Computed values

According to r2SCAN, the (010) face of monoclinic SrO2·8H2O in P2/c (another cut) (remark: may be polar) has an E_surf of 0.31 J/m².

According to r2SCAN, a dilute P impurity in tetragonal W2Ge3Si in P4mm has a ΔH_sol(P) of -0.28 eV, a heat of solution of phosphorus at its solubility limit of 0.57 eV, a P impurity relaxation volume Ω_rel of -2.3 Å^3 and a solution enthalpy difference (at saturation minus from the element) of 0.85 eV.

According to an optimally tuned hybrid with spin-orbit coupling, tetragonal BaSrCaH4Cl2 in P4/nmm has a theoretical band gap of 3.78 eV.

At the HSE06+D3 level, hexagonal AlSe (aluminum monoselenide) in P6_3/mmc shows a formation energy of -0.78 eV atom⁻¹.

At the r2SCAN+rVV10 level, the (110) face of monoclinic Cs2AuH2 (cesium gold hydride) in P2_1/m (remark: perhaps lowered by a distortion) shows an E_surf of 0.24 J/m².

At the r2SCAN level, hexagonal Ga2S3 in P61 shows a cell volume per atom of 22.0 Å^3/atom. Experiment gives Ga2S3 (Cc) a volume of 21.34 Å³/atom (294 K, diffraction).

According to r2SCAN, the (0001) surface of Ca5Bi2Mg2TeI6 in P3m1 has an E_surf of 0.02 J/m².

At the r2SCAN level, MgZnO2 in Pmc21 shows a bulk modulus K of 137 GPa.

According to r2SCAN, Li2CdSnS4 in Pmn21 has a cell volume per atom of 22.8 Å^3/atom. In experiments on it, the volume is 22.48 Å³/atom (296 K, diffraction).

According to r2SCAN, Y2PtSb2 in R3m has a formation energy of -1.33 eV atom⁻¹.

According to r2SCAN, the (102) surface of BeGa2SiN4 in I-42m has an E_surf of 2.29 J/m².

According to r2SCAN, the (130) face of orthorhombic La3CBi in Cmmm has an E_surf of 0.64 J/m².

According to r2SCAN0, triclinic Ba16InZr3O24 (barium indium zirconium oxide) in P1 (remark: the magnetic order is undecided) has a net spin moment of 0.02 μB/atom.

According to a learned potential (on structures that it relaxed and DFT didn't), Co3Al2O6 in C2/m (ion: Cu, by: interstitial, directions: 1) has a MLFF-predicted migration energy Em of Cu_i along the easiest route of 3.27 eV.

At the PBEsol level, orthorhombic KTlLa4O4Te3 in Cmmm shows a shear modulus G of 22 GPa and an E of 55 GPa.

According to r2SCAN, monoclinic NaLiAl2Te4 (sodium lithium aluminum telluride) in Pc has a formation energy of -0.83 eV atom⁻¹.

According to r2SCAN+D4, a neutral Se vacancy in PtGeSe4 in P2/m has a change in total supercell magnetisation on introducing a vacancy of 0.00 Bohr magnetons.

According to r2SCAN, orthorhombic RbB3O5 (rubidium triborate) in P2_12_12_1 has a formation energy of -2.58 eV atom⁻¹.

At the r2SCAN level, tetragonal Na7Li intermetallic in P4/mmm shows a shear modulus G of 3 GPa and an E of 8 GPa.

At the r2SCAN level, GaAlP2 in P-4m2 shows a cell volume per atom of 20.4 Å^3/atom.

According to r2SCAN, hexagonal Cu7Ge (copper germanide) in P-6m2 has a cell volume per atom of 11.8 Å^3/atom.

At the r2SCAN level, the (111) face of tetragonal Zr2MoMnGe2 (zirconium molybdenum manganese germanide) in P-4m2 shows a workfunction of 4.35 eV.

At the r2SCAN+rVV10 level, cubic Mg (magnesium) in Fd-3m shows a theoretical band gap of 0.00 eV. Measurements on Mg (P63/mmc) find a band gap of 0 eV (a metal, no gap).

At the r2SCAN level, Cu3In2 in P-3m1 shows a formation energy of 0.00 eV atom⁻¹.

According to r2SCAN, tetragonal Ti3TaRu3Cu2 intermetallic in I4mm has a net spin moment of 0.00 μB/atom.

At the r2SCAN level, tetragonal Na3TaS4 (sodium tetrathiotantalate) in P-42_1c shows a cell volume per atom of 23.1 Å^3/atom.

At the r2SCAN+rVV10 level, BiNb2S4 in C2/m shows a bulk modulus K of 66 GPa.

According to r2SCAN, cubic K2CdOsO6 (potassium cadmium osmium oxide) in Fm-3m has a net spin moment of 0.00 μB/atom.

At the r2SCAN level, the (001) face of monoclinic ScTi8O6 (scandium titanium oxide) in P2/m shows an E_surf of 1.64 J/m².

At the HSEsol level, tetragonal LiCuO (lithium copper oxide) in I4/mmm shows a net spin moment of 0.00 μB/atom.

According to r2SCAN, cubic K2Mo3Te4 (potassium molybdenum telluride) in Pm-3m has a density ρ of 5.03 g/cm³, an energy above the convex hull of competing phases of 140 meV atom⁻¹ and an atomisation energy per atom of 3.62 eV atom⁻¹.

At the HSE06 level, monoclinic Mg3Be8Al6Ge2N16 in C2/m shows an electron complexity factor (HSE06) of 1, a HSE06 electron effective mass along the lightest direction of 0.31 m_e, a me* (HSE06, heaviest direction) of 0.58 m_e, a minimum vertical separation between the two lowest conduction bands near the CBM (HSE06) of 0.42 eV, an assured n-type complexity factor calculated with the HSE06 hybrid functional of 1 and an assured conduction-band density of states effective mass at the HSE06 level of 0.37 m_e.